[r2SCAN+rVV10] KNaPtS₂ in Cmc2₁: computed direct band gap = 2.08 eV
[r2SCAN+U] RbV3O6 in P21/c: computed direct band gap = 0.65 eV
[HSEsol] CuPS3 in C2221: computed direct band gap = 2.43 eV, D_calc = 3.26 g/cm3, formation energy with respect to competing phases = -6 meV atom⁻¹ [expt.: CuPS3 (P42/mnm): band gap = 2.2 eV (298 K, UV-vis diffuse reflectance)]
[r2SCANh] MgSnN2 in Pna21: computed direct band gap = 2.26 eV, computed band gap with SOC = 2.26 eV, D_calc = 5.14 g/cm3, formation energy with respect to competing phases = -103 meV atom⁻¹ [expt.: MgSnN2 (alloy, Fm-3m): band gap = 2.3 eV]